Compound  Symmetry  observed  Functional  Average volume per atom [Å3/atom]
Ga8Te3Se3S2  Pm, No. 6  -  PET-OMAD-S+D3(BJ) (machine-learned potential)  24.1
L12 Fe3Pt  Pm-3m  volume = 12.97 Å³/atom (diffraction)  DFT (PBEsol)  12.3
TaMoS4  Pmmn, No. 59  -  PBE+D3(BJ)  18.0
Hg3S2Te  P3m1, No. 156  -  r2SCAN meta-GGA  29.0
zinc-blende gallium(III) antimonide  -  -  DFT-LDA  27.8
Cs2SiF6  Fm-3m  volume = 19.52 Å³/atom (diffraction)  DFT (PBE)  20.1
Sr2CoMnO5  P4/mmm, No. 123  -  DFT (PBE)  12.6
ordered Sn0.75Si0.25O2  Pmmm, No. 47  -  DFT (PBE)  11.5
ordered Ag2Se0.5Te0.5  Pc, No. 7  -  r2SCAN meta-GGA  21.8
Cs2SnBrCl5  I4mm, No. 107  -  PET-OMat-S (machine-learned potential)  35.5
CaF2-type cobalt disilicide  -  volume = 12.87 Å³/atom (diffraction)  DFT (PBE)  12.8
zinc-blende indium(III) nitride  -  InN (P63mc): volume = 15.39 Å³/atom (diffraction)  PBEsol+D3  15.7